Task: estimate the GW (G0W0@PBE) result for hexagonal lithium peroxide in P6<sub>3</sub>/mmc (+1.6% uniaxial deformation along [11-20]).
Answer: theoretical band gap 5.1 eV
Experiment gives unstrained LiO (P63/mmc) an optical gap of 3.0 eV (powder, 295 K, UV/Vis diffuse reflectance).

Q: What does r2SCAN give for O4 Ti1 V1 in Pmn2<sub>1</sub> (remark: doubtful: it includes the strain energy of another functional's geometry)?
A: The formation energy is -2.9 eV/atom.

Q: What does LDA give for zinc-blende ZnO (-4.5% (110) biaxial strain, out-of-plane dimension fixed)?
A: The lowest optical phonon at the zone centre (negative if imaginary) is 479.9 cm⁻¹.

Task: estimate the PET-OMAD-S+D3(BJ) (machine-learned potential) result for AsSbSe3 in R3m.
Answer: formation energy -0.2 eV/atom

Task: estimate the PBE+D3(BJ) result for Al1 In1 N1 Sb1 in Pm (ε<sub>biax</sub> = +0.8% in the (001) plane).
Answer: volume 20 Å³/atom

Task: estimate the LDA result for Co1 Pb2 Se4 Zn1 in P4/mmm.
Answer: density of states within about 0.2 eV of the Fermi level 0.615 states/eV per atom and spin polarisation near the Fermi level -72.73 %

Q: What does PET-MAD-S 1.6 (machine-learned potential) give for As3 In6 P1 Sb2 in P3m1?
A: The bulk modulus is 52 GPa.

Task: estimate the PBE result for In2 Li1 Ru1 in Fm-3m.
Answer: density 8.083 g/cm³, mean distance to the nearest neighbour 2.824 Å, lattice constant a 6.522 Å and mean distance from the Ru site to its 8 nearest neighbours 2.824 Å
Experiment gives In2 Li1 Ru1 (Fm-3m) a = 6.439 Å (diffraction).

Task: estimate the PBE result for Y1 Zr3 in Pm-3m.
Answer: Poisson's ratio (Hill average) 0.332, longitudinal speed of sound in a polycrystal 4.261 km/s, transverse speed of sound in a polycrystal 2.138 km/s and elastic Debye temperature 244.5 K

Q: What does PBE+D4 give for ordered In<sub>0.2</sub>Ga<sub>0.2</sub>Al<sub>0.6</sub>P in Imm2 (ε<sub>biax</sub> = -1.2% in the (010) plane)?
A: The mean electron effective mass is 0.37 m_e.

Task: estimate the PBE result for ordered Zr<sub>0.75</sub>Hf<sub>0.25</sub>O<sub>2</sub> in Amm2 (at the lattice parameters of Zr<sub>3</sub>TiO<sub>8</sub>).
Answer: mean distance to the nearest neighbour 2.062 Å and mean distance from the Hf site to its 4 nearest neighbours 2.059 Å

Q: What does PBE give for Cr5 Fe1 Se3 Te3 in P3m1 (remark: doubtful: it includes the strain energy of another functional's geometry)?
A: The formation energy is -0.1 eV/atom.

Q: What does PET-MAD-S 1.6 (machine-learned potential) give for Ag1 Cu1 Sn1 in I4/mmm (+2% uniaxial deformation along [110])?
A: The volume is 19 Å³/atom.

Task: estimate the PBE result for MnP-type nickel monosilicide in Pnma (ε<sub>biax</sub> = +1% in the (001) plane).
Answer: longest distance from Si to its first shell of neighbours 2.705 Å and strain normal to the (001) plane -1.091 %

Task: estimate the PBEsol result for C1 Mo2 N2 Zr1 in I4/mmm.
Answer: density 8.334 g/cm³, mean distance to the nearest neighbour 2.123 Å, lattice constant a 3.146 Å, lattice constant c 13.01 Å and mean distance from the Mo site to its 6 nearest neighbours 2.196 Å

Task: estimate the PBE result for O6 Te1 W1 in P4/mmm.
Answer: volume 14 Å³/atom

Q: What does PBEsol give for AgPO3 in Fd-3m?
A: The Poisson's ratio (Hill average) is 0.324, the longitudinal speed of sound in a polycrystal is 7.320 km/s, the transverse speed of sound in a polycrystal is 3.739 km/s and the elastic Debye temperature is 585.5 K.

Q: What does PBE+D3(BJ) give for Cd1 Mo1 O6 Te1 in P-42<sub>1</sub>m (ε<sub>biax</sub> = -1.2% in the (001) plane)?
A: The static dielectric constant is 21.

Task: estimate the PBE result for Mn1 Ni3 O4 in P2/m (ε<sub>biax</sub> = +2% in the (001) plane).
Answer: density of states within about 0.4 eV of the Fermi level 0.351 states/eV per atom and largest spin moment on one atom 4.165 μB

Q: What does r2SCAN+D3(BJ) give for ZrS3 in P21/m (+2% biaxial strain in the (001) plane)?
A: The lowest optical phonon at the zone centre (negative if imaginary) is 81.46 cm⁻¹.

Q: What does PBE+D3 give for C1 Ge8 Si7 in Cm (-2.4% uniaxial deformation along [001])?
A: The density of states within about 0.4 eV of the Fermi level is 0.082 states/eV per atom.

Task: estimate the PET-OMat-S (machine-learned potential) result for Al1 In5 Sb6 in P3m1.
Answer: formation energy -0.1 eV/atom

Q: What does PBEsol give for HgCd2S2Se in Imm2 (on the lattice of HgZn2S2Se)?
A: The mean electron effective mass is 0.06 m_e.

Q: What does PET-OMat-S+D3(BJ) (machine-learned potential) give for Mo1 S1 Te1 in R3m (+2% uniaxial deformation along [1-100])?
A: The volume is 20 Å³/atom.

Task: estimate the EAM (force field) result for Ni3 Pd1 in P-6m2 (remark: without LO-TO splitting).
Answer: highest zone-center phonon frequency 287 cm-1

Q: What does MACE-MPA-0 (machine-learned potential) give for As2 Cd3 I2 Mn1 in P3m1 (+1% uniaxial deformation along [1-100])?
A: The energy relative to the unstrained cell is -1.542 meV/atom and the uniaxial stress, positive in tension is 0.326 GPa.

Q: What does PBEsol give for HfZrSi2O8 in Cm (remark: without LO-TO splitting)?
A: The highest zone-center phonon frequency is 935 cm-1.
As measured, HfZrSi2O8 (alloy, I41/amd) has a highest zone-centre phonon of 1014 cm⁻¹ (Raman spectroscopy).

Q: What does EAM (force field) give for Co1 Cu5 Ni4 in P-6m2 (ε<sub>biax</sub> = -3% in the (0001) plane)?
A: The volume is 11 Å³/atom.

Task: estimate the LDA result for Zn2SeTe in P3m1 (+2% uniaxial strain along [0001]).
Answer: energy relative to the unstrained cell 3.143 meV/atom and uniaxial stress, positive in tension 2.049 GPa

Task: estimate the BLYP result for C16 Zr<sub>2</sub>Ni (ε<sub>biax</sub> = +0.8% in the (001) plane).
Answer: theoretical band gap 0.0 eV
Experimentally, unstrained Zr2Ni (I4/mcm) has a band gap of 0 eV (a metal, no gap).

Task: estimate the PBE result for Al2 La1 Lu1 O6 in I-42m.
Answer: volume 11 Å³/atom

Q: What does SevenNet-0 (machine-learned potential) give for B4 Co3 La1 O12 in R32?
A: The volume is 10 Å³/atom.